Calculations on AlIn$_{6}$PSb$_{6}$ (Imm2) with SevenNet-0 (machine-learned potential) yield a formation energy from the elements of -0.12 eV/atom.
With HSE03, we obtain for AuSr$_{2}$O$_{2}$I (R-3m) (fixed Ba$_{2}$AuO$_{2}$I cell) a theoretical minimum direct energy gap of 3.453 eV.
With v2-sregTM, we obtain for ScGe$_{3}$BiTe$_{6}$ (R3m) (under 4 GPa pressure) (remark: doubtful: the average over energy may be far from the value at the Fermi level itself, and can even change the other way) a density of states N(E) averaged over approximately E$_{F}$ ± 0.4 eV of 0.282 states/eV per atom.
With GW (G₀W₀@r2SCAN), we obtain for CaSbAsO$_{6}$ (P312) a theoretical electronic band gap of 5.77 eV.
Calculations on Sn$_{2}$GeS$_{6}$ (R-3) with HSE06 hybrid DFT yield a theoretical minimum direct energy gap of 2.205 eV.
With HSE06 hybrid DFT, we obtain for SbScO$_{3}$ (R3m) a theoretical minimum direct energy gap of 4.782 eV.
Calculations on ordered Ba$_{0.5}$Ca$_{0.5}$F (R-3m) with PET-MAD-S 1.6 (machine-learned potential) yield a G$_{H}$ of 23.60 GPa, a polycrystalline Young's modulus (Hill) of 59.48 GPa, an elastic stiffness c11 of 73.48 GPa, an elastic stiffness c12 of 22.73 GPa, an elastic stiffness c13 of 24.42 GPa and an elastic stiffness c33 of 82.81 GPa.
Calculations on BiTaTi$_{2}$Zr$_{4}$ (Amm2) with DFT (PBEsol) (remark: without LO-TO splitting) yield a highest-frequency Γ mode without LO–TO splitting of 221 1/cm.
With r2SCAN+D3(BJ), we obtain for C$_{4}$N$_{5}$S$_{3}$ (P-1) (under 4.5 GPa pressure) a density of states N(E) averaged over approximately E$_{F}$ ± 0.4 eV of 0.144 states/eV per atom.
Calculations on rubidium hexafluororuthenate(V) (RbRuF$_{6}$) (R-3m) with LAK (remark: doubtful: it includes the strain energy of another functional's geometry) yield a formation energy from the elements of -2.50 eV/atom.
Calculations on Al$_{5}$CoTi$_{2}$ (P4/mmm) with DFT-LDA (remark: doubtful: the smearing may have much effect on the result) yield a max. atomic spin moment m$_{s}$ of 0.000 μ_B.
Calculations on SnMo$_{4}$V (Cmmm) (under 6 GPa pressure) with r2SCAN meta-GGA yield a density of states N(E) averaged over approximately E$_{F}$ ± 0.2 eV of 0.899 states/eV per atom.
With revTPSS, we obtain for ordered PtGe$_{0.5}$Si$_{0.5}$ (Pmc2$_{1}$) (remark: doubtful: it includes the strain energy of another functional's geometry) a formation energy from the elements of -0.58 eV/atom.
Calculations on vanadium(IV) oxide (VO$_{2}$) (Pbcn) with vdW-DF yield a magnetic moment per atom of 0.33 μB/atom.
Calculations on Pd$_{2}$Co (Cmcm) (two-up, two-down spin sequence) with HSE06 hybrid DFT yield a density of states N(E) averaged over approximately E$_{F}$ ± 0.4 eV of 0.314 states/eV per atom, a near-E$_{F}$ spin polarization of -2.26 %, a max. atomic spin moment m$_{s}$ of 2.528 μ_B and a total energy relative to the calculation initialised with parallel magnetic moments of 48.13 meV per Co atom.
In experiments on FeAu (P4/mmm), the ordered moment is 2.5 μB (film, for Fe). Calculations on FeAu (P4/mmm) with DFT-LDA yield a density of states N(E) averaged over approximately E$_{F}$ ± 0.2 eV of 1.047 states/eV per atom, an average electron speed at the Fermi level of 3.142 10⁵ m/s, a near-E$_{F}$ spin polarization of -69.54 % and a max. atomic spin moment m$_{s}$ of 2.662 μ_B.
Calculations on Pt$_{12}$Rh$_{2}$Ir (I4/m) (under 10 GPa pressure) with DFT (PBEsol) yield an optical reflectivity at a wavelength of 589 nm of 78.45 %, a n(589 nm) of 2.092, an extinction coefficient at 589 nm of 5.411, a n(193 nm) of 1.105 and an extinction coefficient at 193 nm of 1.427.
Calculations on CuPt$_{2}$Zr (I4/mmm) with DFT-LDA yield a theoretical electronic band gap of 0.00 eV.
With r2SCAN meta-GGA, we obtain for TaAlN (P4/nmm) a volume per atom of 13.1 Å³ per atom.
Calculations on In3Se4 (R-3m) (-3.6% uniaxial strain along [1-100]) with DFT-LDA yield a density of states N(E) averaged over approximately E$_{F}$ ± 0.2 eV of 0.165 states/eV per atom.
Calculations on Ni$_{3}$PtPd$_{3}$Mn (P-4m2) with PET-OMat-S (machine-learned potential) yield an elastic stiffness c44 of 85.82 GPa, a ν$_{VRH}$ of 0.334, a longitudinal sound speed in the polycrystalline material of 4.683 km s⁻¹, an aggregate shear-wave velocity V$_{S}$ of 2.337 km s⁻¹ and an elastic Debye temperature θ$_{D}$ of 327.7 K.
With B3LYP, we obtain for Zn$_{3}$Cd$_{3}$SSe$_{5}$ (Cm) a theoretical electronic band gap of 2.15 eV.
Calculations on MgCuSTe (P4/mmm) (at 3 GPa) with PBEsol+D3(BJ) yield a volume per atom of 18.0 Å³ per atom.
With DFT (PBEsol), we obtain for Ca6MoW3O18 (R3) a volume per atom of 13.9 Å³ per atom.
With RPA@r2SCAN, we obtain for LaScAl2O6 (P-3m1) a formation energy from the elements of -3.39 eV/atom.
Measurements on Cu2ZnSnSe4 (I-4) find a formation enthalpy of -391.91 kJ/mol (298 K, calorimetry from elements). With r2SCAN meta-GGA, we obtain for kesterite-type copper zinc tin selenide a formation energy from the elements of -0.48 eV/atom.
Calculations on Au$_{3}$LiNaKP$_{2}$ (R3m) with vdW-DF-cx yield a formation energy from the elements of -0.36 eV/atom.
As measured, CdSiP2 (I-42d) has a hole mass of 0.7 m_e (chalcopyrite). With WC, we obtain for cadmium silicon diphosphide (CdSiP$_{2}$) (I-42d) a direction-averaged hole mass m$_{h}$ (harmonic mean) of 0.272 mₑ.
Calculations on CuNa$_{5}$N$_{2}$ (I4/mmm) (under 4 GPa pressure) with r2SCAN meta-GGA yield a density of states N(E) averaged over approximately E$_{F}$ ± 0.2 eV of 0.324 states/eV per atom.
Calculations on In3Bi6SbAs2 (C2/m) with WC yield a density of states N(E) averaged over approximately E$_{F}$ ± 0.4 eV of 0.546 states/eV per atom.
Calculations on Co$_{5}$Ir (P-62m) (under +1.2% shear between [1-100] and [0001]) with DFT (PBEsol) yield a mean nearest-neighbour distance of 2.472 angstrom, a shortest center-to-vertex distance in the Co coordination polyhedron of 2.466 angstrom and a maximum distance from Co to its first-shell neighbors of 2.571 angstrom.
With MACE-MPA-0 (machine-learned potential), we obtain for YLuAu2In4 (Amm2) a volume per atom of 23.1 Å³ per atom.